Calculated properties

Q: What does HSE06 give for rhombohedral Te4O9 [#148]?
A: The calculated maximum bandgap in the neighbourhood of the Fermi energy is 3.232 eV and the calculated electronic gap between occupied and empty levels is 3.232 eV.

Q: What does B1WC give for clinopyroxene MgGeO3?
A: The calculated maximum bandgap in the neighbourhood of the Fermi energy is 4.323 eV and the calculated electronic gap between occupied and empty levels is 4.323 eV.
As measured, MgGeO3 (Pbca) has an optical gap of 5.68 eV (polycrystal, 295 K, diffuse reflectance).

Q: What does DD-RSH-CAM give for tetragonal PtS [#84]?
A: The calculated maximum bandgap in the neighbourhood of the Fermi energy is 1.234 eV and the calculated electronic gap between occupied and empty levels is 1.234 eV.
Measurements on PtS (P42/mmc) find an optical gap of 0.8 eV (298 K).

Q: What does HSE06 give for InVO4-V?
A: The calculated maximum bandgap in the neighbourhood of the Fermi energy is 3.128 eV and the calculated electronic gap between occupied and empty levels is 3.128 eV.

Q: What does GGA-PBEsol give for trigonal SrCa2As2 [#164]?
A: The calculated maximum bandgap in the neighbourhood of the Fermi energy is 1.439 eV and the calculated electronic gap between occupied and empty levels is 1.439 eV.

Q: What does HISS give for Sb_{V} (site 3 of 3) in triclinic V3SnO8 [#1] (on 1 of 9 sublattice sites)?
A: The calculated maximum bandgap in the neighbourhood of the Fermi energy is 3.416 eV, the calculated electronic gap between occupied and empty levels is 3.416 eV, the net spin magnetization integrated over the cell is 9 μB and the largest single-site spin moment (m_max) is 1.565 μB.

Q: What does r2SCANh give for Sn_{Se} in chalcopyrite CuAlSe2 (on 1 of 16 sublattice sites)?
A: The calculated maximum bandgap in the neighbourhood of the Fermi energy is 0.673 eV, the calculated electronic gap between occupied and empty levels is 0.000 eV, the net spin magnetization integrated over the cell is 0.000 μB and the largest single-site spin moment (m_max) is 0.000 μB.
As measured, undoped CuAlSe2 (I-42d) has a band gap of 2.6 eV.

Q: What does r2SCAN+D3(BJ) give for Se substituting for O (site 1 of 5) in BaMgTe2O7 [Ama2] (1 in 28)?
A: The calculated maximum bandgap in the neighbourhood of the Fermi energy is 2.494 eV and the calculated electronic gap between occupied and empty levels is 2.494 eV.